We ran DFT-PBEsol on KTlIn₂C₂ (#187) and found that its volume is 21.2 Å^3/atom.
When In₂Ga₃AlN₆ (#8) (+1.5% biaxial strain parallel to (100)) is calculated with DFT-PBEsol, the electron band mass is 0.10 m₀.
We ran DFT-PBEsol on Ti₂CN (#166) (+1% biaxial strain parallel to (0001)) and found that its DOS within ~0.2 eV of E_F is 0.323 states/eV per atom, its average electron speed at the Fermi level is 6.029 10⁵ m/s, its energy relative to the unstrained structure is 3.437 meV/atom and its mean in-plane stress (negative in compression) is 5.892 GPa.
When tetragonal Bi₂Pd is calculated with DFT-PBE, the volumetric mass density is 11.38 g/cm^3, the mean NN distance is 2.999 angstrom, the lattice parameter a is 3.420 angstrom, the lattice constant c is 13.09 angstrom and the average Bi-site bond length (14 nearest neighbors) is 3.528 angstrom. Measurements on it find a density of 11.87 g/cm³ (β, X-ray density) and a = 3.37, c = 12.96 Å (powder X-ray diffraction).